{"compound": "InAuAs2", "space_group": "C2/m", "method": "HISS", "density of states within about 0.4 eV of the Fermi level [states/eV per atom]": 0.191}
{"compound": "C3N6Y2", "space_group": "C2/m, no. 12", "system": "Ga_C (site 1 of 2), 1 out of 9", "method": "LDA", "computed widest gap near the Fermi level [eV]": 2.496, "computed gap between filled and empty levels [eV]": 0.092}
{"compound": "CaNiSi2", "space_group": "Cmcm", "system": "(001) surface, 5.8 Å film", "method": "mBEEF", "remark": "doubtful", "density of states within about 0.2 eV of the Fermi level [states/eV per atom]": 0.561}
{"compound": "Ca4In3Mg", "space_group": "R-3m, no. 166", "method": "r2SCAN", "bulk modulus [GPa]": 35}
{"compound": "AsCaLi4P", "space_group": "P2/m, no. 10", "method": "PET-OMat-S (machine-learned potential)", "volume [Å³ per atom]": 17.3}
{"compound": "NaLuSe2", "space_group": "R-3m", "method": "r2SCAN", "volume [Å³ per atom]": 24.5}
{"compound": "Au8Rh(001) surface", "space_group": "I4/mmm, no. 139", "system": "4.1 Å thick film", "method": "PBEsol", "remark": "doubtful", "density of states within about 0.2 eV of the Fermi level [states/eV per atom]": 0.733}
{"compound": "Hf2N2Se(11-20) surface", "space_group": "P6_3/mmc, no. 194", "system": "5.4 Å thick film", "method": "r2SCAN", "electron affinity [eV]": 4.79}
{"compound": "Pb3SnSeTe3", "space_group": "R3m", "system": "As substituting for Te (site 1 of 3), 1 in 12", "method": "BLYP", "computed gap between filled and empty levels [eV]": 0.000}
{"compound": "Cd3Hg3S4Se2", "space_group": "P3m1, no. 156", "system": "Vac_Cd× (next to 3 S and 1 Se), 36-atom simulation cell", "method": "HLE17", "remark": "doubtful: the moment doesn't fit the electron count, so bands are partly filled on this k-mesh", "net spin moment of the cell [μB]": 1.557, "largest spin moment on one atom [μB]": 0.214}
{"compound": "B2 AlPd", "space_group": "Pm-3m, no. 221", "method": "PBEsol", "density of states within about 0.4 eV of the Fermi level [states/eV per atom]": 0.338}
{"compound": "Cs3CdCl5", "space_group": "I4/mcm", "method": "r²SCAN+D3(BJ)-ATM", "computed widest gap near the Fermi level [eV]": 4.160, "computed gap between filled and empty levels [eV]": 4.160}
{"compound": "Cl2FrK", "space_group": "R-3m, no. 166", "method": "HLE16", "remark": "doubtful", "hole mass (harmonic mean over directions) [m_e]": 2.968}
{"compound": "AlIr2SrTa", "space_group": "I-4m2, no. 119", "method": "PBEsol", "density of states within about 0.4 eV of the Fermi level [states/eV per atom]": 0.740}
{"compound": "AgCaS3Y", "space_group": "P2_1/m, no. 11", "method": "PBEsol", "computed smallest direct gap [eV]": 0.830}
{"compound": "OSb2Sr4(100) surface", "space_group": "I4mm, no. 107", "system": "9.9 Å thick film", "method": "r2SCAN", "mean distance to the nearest neighbour [Å]": 2.797, "distance between the film's outermost nuclei [Å]": 7.862, "shortest distance between two atoms [Å]": 2.458}
{"compound": "NiSc(110) surface", "space_group": "Pm-3m, no. 221", "system": "17.7 Å thick film", "method": "r2SCAN", "density of states within about 0.2 eV of the Fermi level [states/eV per atom]": 0.638}
{"compound": "BiPt2Se3", "space_group": "R-3m, no. 166", "system": "Vac_Bi×, 48-atom simulation cell", "method": "r2SCAN", "density of states within about 0.4 eV of the Fermi level [states/eV per atom]": 0.383}
{"compound": "Ag2RaSe4Sn", "space_group": "I222, no. 23", "method": "HSE06", "computed smallest direct gap [eV]": 1.566}
{"compound": "Se4SnV", "system": "S_Se (next to 2 Sn and 1 V) in a sheet, x_S = 12.5%", "method": "mBEEF", "remark": "doubtful", "work function [eV]": 6.10}
{"compound": "AuCu2Sn3", "space_group": "P-3m1, no. 164", "system": "Au_i×, relative to the pure elements, supercell of 36 atoms", "method": "r2SCAN", "formation energy [eV]": 0.53}
{"compound": "MnBr2", "space_group": "P63mc", "system": "sheet, 1 layer", "method": "EV93", "computed band gap [eV]": 1.93, "experimental value": "MnBr2 (P-3m1): band gap 4.4 eV (film, 1 layer, 1.7 K, scanning tunnelling spectroscopy)"}
{"compound": "CSV2(11-20) surface", "space_group": "R-3m, no. 166", "system": "4.6 Å thick film", "method": "PBEsol", "work function [eV]": 4.26}
{"compound": "Ag4AlMg3", "space_group": "R-3m, no. 166", "system": "Mg_Ag× (8-fold site), relative to the pure elements, supercell of 32 atoms", "method": "SOGGA", "remark": "doubtful: it includes the strain energy of another functional's geometry", "formation energy [eV]": 0.62}
{"compound": "I2Mg2Se", "space_group": "P-3m1, no. 164", "system": "nanosheet, 1-layer", "method": "rVV10", "formation energy [eV per atom]": -1.27}
{"compound": "rhombohedral neodymium oxyfluoride(0001) surface", "system": "13.0 Å thick film", "method": "HISS", "net magnetic moment [μB per atom]": 1.00}
{"compound": "LaZn3Si", "space_group": "I4mm", "system": "(100) surface, 4.2 Å film", "method": "r²SCAN+SOC", "work function [eV]": 3.64}
{"compound": "AgPdSc2(110) surface", "space_group": "Fm-3m, no. 225", "system": "7.0 Å thick film", "method": "HSE06", "computed band gap [eV]": 0.00}
{"compound": "Cl6Mg2Mn", "space_group": "C2/m, no. 12", "method": "r2SCAN", "remark": "doubtful: it includes the strain energy of another functional's geometry", "formation energy [eV per atom]": -1.98}
{"compound": "Ba2Hf3O12Pb2Zr", "space_group": "P-4m2, no. 115", "method": "r2SCAN", "formation energy [eV per atom]": -3.17}
{"compound": "In8Sn3(110) surface", "space_group": "C2/m, no. 12", "system": "13.0 Å thick film", "method": "r2SCAN", "work function [eV]": 4.03}
{"compound": "AsCNbZr", "space_group": "P-3m1, no. 164", "method": "PBEsol", "lowest optical phonon at the zone centre (negative if imaginary) [cm⁻¹]": 113.8}